[OFR2] Sc4RuCo in I422 (remark: doubtful: it includes the strain energy of another functional's geometry): energy of formation = -0.3 eV/atom
[TASK] SrCaNb2O6 in P4/mmm, 1 + 1 superlattice: density of states within about 0.4 eV of the Fermi level = 0.244 states/eV per atom
[MACE-MPA-0+D3(BJ) (machine-learned potential)] GaInP2 in P3m1, (3,3) superlattice: volume = 23 Å³/atom
[r2SCAN+D3(BJ)] HfS4Ti in P-3m1, (3,3) superlattice: mean electron mass = 1.05 m_e
[PBEsol] tetragonal perovskite barium titanate: mean electron mass = 0.59 m_e; vs observed: electron mass 6.5 m_e (n-type)
[PBEsol+D3(BJ)] Al2AsGa2N2P in Amm2, (1,1) superlattice: density of states within about 0.4 eV of the Fermi level = 0.097 states/eV per atom
[LDA] Ba2NbO6Zr in Pmma, (2,2) superlattice (remark: doubtful: it includes the strain energy of another functional's geometry): energy of formation = -3.5 eV/atom
[AM05] CoIr4Ni2Pt in P-4m2, (2,2) superlattice: density of states within about 0.4 eV of the Fermi level = 1.291 states/eV per atom
[PBEsol+DMFT] TiCo2P2 in P-3m1: largest lasting moment of a d shell in the paramagnet = 0.158 μB, largest instantaneous moment of a d shell = 1.607 μB, mass enhancement of the quasiparticles = 1.259
[BEEF-vdW] Ge3SiTaZr in Pmm2, (2,2) superlattice: computed band gap = 0.0 eV
[r2SCAN] CNZr2 in Pmmn, (2,2) superlattice: volume = 13 Å³/atom
[MACE-MPA-0 (machine-learned potential)] CuInPdZr in P4_2/mmc: bulk modulus = 124 GPa
[HSE06] GePtSi2Sr in I4mm: computed band gap = 0.0 eV
[PET-OMat-S (machine-learned potential)] HfNZnZr in C2/m, (2,2) superlattice: bulk modulus = 138 GPa
[HSE12s] silicon disulfide, freestanding sheet, bilayer, 0° twist, S atop S: computed smallest direct gap = 2.900 eV
[WC] GeSiTaV2Zr in P4mm, (1,1) superlattice: computed band gap = 0.0 eV
[HSE06] Cu3K2P2Rb in R-3m: mean electron mass = 0.41 m_e
[PBEsol] germanium dioxide in I4_1/amd: mean electronic relative permittivity = 4.038, long-wavelength refractive index (mean over directions) = 2.010, birefringence (extraordinary less ordinary index) = 0.014; vs observed: GeO2 (P42/mnm): electronic permittivity 4.4 (along c); GeO2 (amorphous): refractive index 1.6 (glass); GeO2 (hexagonal, P3121): size of the birefringence 0.04
[PBEsol+DMFT] Mn2CoIrPt4 in P4/mmm, 2 + 2 superlattice (remark: not the ground state): largest lasting moment of a d shell in the paramagnet = 3.618 μB, largest instantaneous moment of a d shell = 3.780 μB
[PBEsol+DMFT] TiS in P63/mmc: largest lasting moment of a d shell in the paramagnet = 0.193 μB, largest instantaneous moment of a d shell = 1.623 μB, mass enhancement of the quasiparticles = 1.284
[PBEsol] CoMnNiPd in R-3m, (2,2) superlattice: density = 9.971 g/cm³, mean distance to the nearest neighbour = 2.461 Å, lattice constant a = 2.553 Å, lattice constant c = 49.37 Å, mean distance from Ni to its 12 nearest neighbours = 2.545 Å, mean distance from Mn to its 12 nearest neighbours = 2.541 Å
[WC] CaLaCu2Ge4 in Amm2: density of states within about 0.4 eV of the Fermi level = 0.330 states/eV per atom
[HSE12] A15 PtV3: volume = 13 Å³/atom; vs observed: volume 13.89 Å³/atom (diffraction)
[HSE06] B3MoV in Amm2, (1,1) superlattice: density of states within about 0.4 eV of the Fermi level = 0.281 states/eV per atom